compound & symmetry & functional & result & experiment \\
\hline
CrNaSe$_{4}$V & Pm, No. 6 & DFT-r2SCAN & calculated E$_{g}$^dir 0.48 eV & - \\
Bi$_{3}$InSe$_{6}$ & R3m, No. 160 & DFT-HSE06 & calculated E$_{g}$^dir 0.98 eV; calculated band gap including spin-orbit coupling 0.31 eV; calculated minimum direct band gap with spin-orbit coupling 0.31 eV & Bi1.5In0.5Se3 (alloy, R-3m): band gap = 0.6 eV (film, optical) \\